{"compound": "SrCaAsI", "space_group": "Pmm2", "system": "Ag substituting for Ca, under +1% of biaxial strain in the (001) plane (on the ordered crystal's own axes), 12.5% Ag", "method": "HSEsol", "calculated largest energy gap near the Fermi level [eV]": 0.958, "net μ_spin per cell [Bohr magnetons]": 1, "largest local magnetic moment (spin contribution) [Bohr magnetons]": 0.131}
{"compound": "As2Sb2SeTe5", "space_group": "Pm, No. 6", "method": "PBE+D3", "remark": "doubtful: it includes the strain energy of another functional's geometry", "E_form [eV per atom]": -0.06}
{"compound": "Ru2Pt", "space_group": "Immm, No. 71", "method": "LDA", "remark": "doubtful: it includes the strain energy of another functional's geometry", "E_form [eV per atom]": 0.05}
{"compound": "rutile VO2 (100)", "system": "11.3 Å thick film", "method": "PBEsol", "γ_surf [J/m²]": 0.70}
{"compound": "VPtNi (001)", "space_group": "C2/c, No. 15", "system": "10.7 Å thick film", "method": "WC", "calculated band gap E_g [eV]": 0.00}
{"compound": "Ca4GeN4", "space_group": "P21/c, No. 14", "system": "Sb(Ge) center, 1 in every 4 substituted", "method": "MACE-MPA-0 (machine-learned potential)", "energy of substitution [eV]": 1.61}
{"compound": "BiSbSe2Te", "space_group": "R3m, No. 160", "system": "2D form, 1 ML", "method": "r2SCAN+D3(BJ)", "calculated smallest valence-to-conduction band gap at the same k-point [eV]": 1.389, "measured": "bulk BiSbSe2Te (alloy, R-3m): band gap 0.16 eV (300 K, onset of infrared transmittance)"}
{"compound": "fcc Ag (111)", "system": "4.7 Å thick film", "method": "EAM (force field)", "γ_surf [J/m²]": 0.61, "measured": "Ag (Fm-3m): mean surface energy 1.14 J/m² (crystal-vapor)"}
{"compound": "Hg2PBr", "space_group": "R3m, No. 160", "system": "2D form, 1 ML", "method": "LDA", "remark": "doubtful", "WF [eV]": 5.16}
{"compound": "ordered Cd0.5Hg0.5Te (11-20)", "space_group": "P3m1, No. 156", "system": "7.0 Å thick film", "method": "PBE", "γ_surf [J/m²]": 0.14}
{"compound": "IrSi", "system": "(100)-oriented film, ~8 Å thick, outermost Si replaced by C", "method": "PBE", "remark": "doubtful", "density of states within about 0.2 eV of the Fermi energy [states/eV per atom]": 0.400}
{"compound": "Zr2Sn2GeC3", "space_group": "Cmm2, No. 35", "method": "PET-MAD-S 1.6 (machine-learned potential)", "E_form [eV per atom]": 0.34}